Computed values

| compound | space group | system | theory | remark | result | measured |
|---|---|---|---|---|---|---|
| NiB | Cmcm | -2.4% biaxial strain in the (100) plane | PBE | - | V/N 7.9 Å^3/atom | unstrained NiB (Cmcm): volume = 8.02 Å³/atom (diffraction) |
| zinc-blende CdTe | No. 216 | (001)-plane biaxial strain: +1.5% | SCAN | - | calculated smallest direct gap 0.909 eV | unstrained CdTe (F-43m): band gap = 1.56 eV (0 K) |
| Heusler Pd$_{2}$SnY | - | - | optB88-vdW | - | DOS within ~0.2 eV of E$_{F}$ 0.545 states/eV per atom; mean carrier speed at the Fermi energy 5.225 10⁵ m/s | - |
| H-phase AlCTi$_{2}$ | - | (0001) in-plane biaxial strain of +1.5%, no out-of-plane cell relaxation | WC | - | DOS within ~0.2 eV of E$_{F}$ 0.337 states/eV per atom | - |
| zinc-blende BP | - | - | PET-MAD-S 1.6 (machine-learned potential) | - | orientation-averaged phonon thermal conductivity at room temperature 452.7 W/m·K; isotropic average of the lattice thermal conductivity tensor at room temperature in the absence of isotopic disorder 498.9 W/m·K | thermal conductivity = 460 W/(m K) (zincblende) |
| antifluorite Na$_{2}$O | - | under an applied pressure of 10 GPa | WC | doubtful | direction-averaged hole mass m$_{h}$ (harmonic mean) 5.602 m₀ | - |
| CdHgS$_{2}$ | No. 156 | - | PBE+D4 | - | enthalpy of formation -0.44 eV atom⁻¹ | - |
| WMo2 | I4/mmm | - | EAM (force field) | - | G$_{H}$ 132.9 GPa; polycrystalline Young's modulus (Hill) 347.3 GPa; c$_{11}$ 490.9 GPa; c$_{12}$ 203.1 GPa; c$_{13}$ 204.3 GPa; c$_{33}$ 493.2 GPa | - |
| sinoite (N$_{2}$OSi$_{2}$) | - | under an applied pressure of 4 GPa | PBEsol | - | lattice parameter a 8.847 Å; unit-cell parameter b 5.442 Å; unit-cell parameter c 4.817 Å; crystallographic density D$_{x}$ 2.869 g/cm3; mean NN distance 1.664 Å; shortest center-to-vertex distance in the O coordination polyhedron 1.629 Å | N2OSi2 (Cmc21): a = 8.843, b = 5.473, c = 4.835 Å (on the paper's own axes); N2OSi2 (sinoite, Cmc21) at ambient pressure: density = 2.84 g/cm³ (calculated from X-ray cell) |
| Cu3Au-type Cu$_{3}$Pd | - | (001) in-plane biaxial strain of +1.6%, no out-of-plane cell relaxation | WC | - | DOS within ~0.2 eV of E$_{F}$ 0.389 states/eV per atom | - |
| GeSiC2 | R3m | +3% biaxial strain in the (0001) plane, other dimensions held | GFN1-xTB (tight binding) | - | strain-induced change in total energy 27.70 meV/atom; mean in-plane stress σ$_{∥}$ (positive = tensile) 11.33 GPa | - |
| A-type O$_{3}$Sc$_{2}$ | - | - | PBEsol | - | V/N 10.9 Å^3/atom | O3Sc2 (Ia-3): volume = 11.80 Å³/atom (diffraction) |
| BGaP$_{2}$ | No. 115 | - | optB88-vdW | - | K$_{0}$ 109 GPa | - |
| AuCu3-type YIn3 | Pm-3m | - | AM05 | doubtful | mean carrier speed at the Fermi energy 6.488 10⁵ m/s | - |
| Al$_{3}$NiPt | No. 156 | - | PET-OMat-S (machine-learned potential) | - | G$_{H}$ 76.20 GPa; polycrystalline Young's modulus (Hill) 193.4 GPa; c$_{11}$ 228.3 GPa; c$_{12}$ 97.01 GPa; c$_{13}$ 80.74 GPa; c$_{33}$ 287.9 GPa | - |
| AgMo3 | Pm-3m | on the lattice of AgAl3 | PBEsol | - | DOS within ~0.2 eV of E$_{F}$ 0.656 states/eV per atom; mean carrier speed at the Fermi energy 5.881 10⁵ m/s | - |